DFT results

Crystal & Space group & System & experimental value & Theory & Computed energy band gap [eV] \\
\hline
Cu2Hf3Sn & Cmcm, #63 & treated as non-magnetic & - & r²SCAN & 0.00 \\
Cr8V3O18 & P1 & - & - & HSE06 & 3.00 \\
Ba7Ca8LiO16 & P1, #1 & - & - & r2SCAN0 & 2.23 \\
Ni12TiV3 & P4/mmm, #123 & - & - & r²SCAN & 0.00 \\
B6CLi & Immm, #71 & - & - & HSE06 & 3.49 \\
thallium difluorophosphate & Cmcm, #63 & - & - & HSE06 & 5.26 \\
strontium orthostannate & Cmce, #64 & - & optical gap 4.6 eV (roughly, at an unstated temperature, by optical absorption) & HSE06 & 4.61 \\
Bi2S4Sb4Se3Te4Zn2 & P-3m1, #164 & - & - & HSE06 & 0.68 \\
PbSe3Sr3Te & Pm-3m, #221 & - & - & r2SCAN+rVV10 & 1.72 \\
Cu4GeS6Si & Pc, #7 & - & - & HSE06 & 1.71 \\
N11Si6Y3 & P4bm, #100 & - & - & HSE06 & 4.31 \\
Ac2Zn2O5 & Pnma & - & - & r2SCAN+U & 1.64 \\
Ag8Al15Cu8S32Tc & P-4, #81 & - & - & r²SCAN & 0.59 \\
AgPt2S2Se & C2/m, #12 & - & - & r2SCAN+rVV10 & 0.17 \\
MgAl4GeN6 & P21 & start: r²SCAN & - & GW (G0W0 from r2SCAN) & 5.39 \\
In2P3S6Zr6 & P63/m, #176 & - & - & r²SCAN & 0.00 \\